First-principles data

Mn3In2Si (space group Cmmm) by r2SCAN meta-GGA → formation energy from the elements 0.00 eV atom⁻¹
KHI2 (space group R-3m) by HISS → θ_D from the mean sound velocity 64.98 K
SnTiZrS6 (space group R3) by GLLB-SC → direction-averaged hole mass m_h (harmonic mean) 0.914 m_e
C6H3I3 (space group P212121), at a pressure of 3 GPa by HSE06+D3 → cell parameter a 4.057 Å, lattice parameter b 13.55 Å, cell parameter along the c axis 13.86 Å, calculated density 3.975 g cm⁻³, mean NN distance 1.404 Å, minimum distance from C to its nearest neighbors 1.080 Å [measured: C6H3I3 (P212121): a = 4.329, b = 14.224, c = 14.515 Å (161 K, diffraction, on the paper's own axes)]
Ag7Rh (space group Fm-3m) by DFT (PBEsol) → formation energy from the elements 0.09 eV atom⁻¹
NbW5Ta6 (space group Immm) by r2SCAN meta-GGA → compression modulus 244 GPa
Co3Si (space group Cmcm) by r2SCAN meta-GGA → volume 10.5 A^3/atom
CoRhNiAg (space group Cmm2), on the lattice of RuRhNiAg by optPBE-vdW → DOS within ~0.2 eV of E_F 1.388 states/eV per atom, average Fermi velocity 2.392 10⁵ m/s, spin polarization near the Fermi level -58.64 %, largest local spin magnetic moment μ_spin 1.828 Bohr magnetons
Ta2Se5 (space group Pmmn), biaxially strained by -1% in the (001) plane by rVV10 → direction-averaged hole mass m_h (harmonic mean) 0.616 m_e, ΔE vs. the undeformed cell 1.112 meV per atom, half-trace of the in-plane stress tensor (compression negative) -0.567 GPa
Zn3Pt4Mn (space group Pmmm) by MACE-MPA-0 (machine-learned potential) → volume 14.7 A^3/atom
Ir7Mn (space group I4/mmm) by r2SCAN meta-GGA → formation energy from the elements -0.14 eV atom⁻¹
Sc4ZnAs4S (space group R3m) by HSE06 hybrid DFT → volume 26.8 A^3/atom
AuInBa6 (space group I4/mmm) by PET-MAD-S 1.6 (machine-learned potential) → lowest optical phonon frequency at Γ (imaginary shown as negative) 24.01 cm^-1
CuAl2Co2 (space group R3m) by vdW-DF2 → DOS within ~0.2 eV of E_F 0.819 states/eV per atom, spin polarization near the Fermi level -21.40 %, largest local spin magnetic moment μ_spin 0.911 Bohr magnetons
YbCsBr3 (space group Pm-3m) by DFT (PBEsol) (remark: doubtful: two programs disagree under PBEsol) → volume 34.9 A^3/atom
Ga5P3Se3 (space group Pmm2) by r2SCAN meta-GGA → direction-averaged hole mass m_h (harmonic mean) 0.622 m_e
La3Y5ScGa6 (space group F222) by SG4 → DOS within ~0.4 eV of E_F 0.983 states/eV per atom
Au2In2Sb (space group P-3m1), -2% biaxial strain in the (0001) plane by DFT (PBEsol) (remark: doubtful) → DOS within ~0.2 eV of E_F 0.364 states/eV per atom, ΔE vs. the undeformed cell 1.677 meV per atom
NbFeSr2O6 (space group C2/m), ε_[010] = +1.2%, uniaxial by HSE06 hybrid DFT (remark: not the ground state) → volume 12.5 A^3/atom
Pb5Zn3Se4Te4 (space group Cm), at the lattice parameters of Zn3Hg5Se4Te4 by DFT (PBEsol) → strong optical absorption onset E_onset at 10 μm⁻¹ 0.889 eV, R(589 nm) 47.94 %, refractive index at 589 nm 4.221, extinction coefficient at 589 nm 2.275, refractive index at 193 nm 1.185, extinction coefficient at 193 nm 2.054
Sr3CaZn4O8 (space group Pm) by DFT (PBEsol) → conduction-band effective mass 0.31 m_e
SiMnSe4 (space group C2/m), at the lattice parameters of TiMnSe4 by r2SCAN meta-GGA → magnetic moment 0.49 μ_B/atom
VCo2Pt (space group P4/mmm) by r2SCAN meta-GGA (remark: doubtful) → volume 12.4 A^3/atom
ReTa2 (space group I4/mmm) by r2SCAN meta-GGA → elastic stiffness coefficient c13 172.1 GPa, elastic stiffness coefficient c33 414.9 GPa, elastic stiffness coefficient c44 137.0 GPa, Poisson's ratio (Voigt–Reuss–Hill average) 0.279, polycrystalline longitudinal sound velocity 4.952 km s⁻¹, transverse sound velocity v_t of the polycrystalline aggregate 2.742 km s⁻¹
TiMn2 (space group Fd-3m), spins tetrahedral by DFT-LDA (remark: doubtful: it includes the strain energy of another functional's geometry) → energy relative to the solution from a ferromagnetic initial guess -4.020 meV per Mn atom
Sn3MoS5Se3 (space group Cm) by DFT (PBEsol) → formation energy from the elements -0.37 eV atom⁻¹
Ta2PbBaS6 (space group P4/mmm) by MACE-MPA-0 (machine-learned potential) → volume 23.0 A^3/atom
hexagonal U3O8, initial structure: P-62m by MACE-MPA-0 (machine-learned potential) → volume 15.4 A^3/atom [measured: U3O8 (C222): volume 15.08 Å³/atom (diffraction)]
BiAlSe (space group Pnma) by B3PW91 (remark: doubtful) → refractive index at 589 nm 3.531, extinction coefficient at 589 nm 0.081
rhombohedral MoLu6O12 by DFT (PBEsol) → modulus of rigidity (Hill average) 68.75 GPa, VRH Young's modulus 180.4 GPa, elastic stiffness coefficient c11 246.0 GPa, elastic stiffness coefficient c12 132.5 GPa, elastic stiffness coefficient c13 100.1 GPa
Y2Ti6N (space group P-3m1), at a pressure of 4.5 GPa by r2SCAN+SOC → DOS within ~0.2 eV of E_F 0.937 states/eV per atom
Zn3MgS2Se2 (space group Pmm2), at the lattice parameters of CdZn3S2Se2 by HSE06 hybrid DFT → mean NN distance 2.437 Å, mean distance d_avg of the 4 nearest atoms from the Mg site 2.519 Å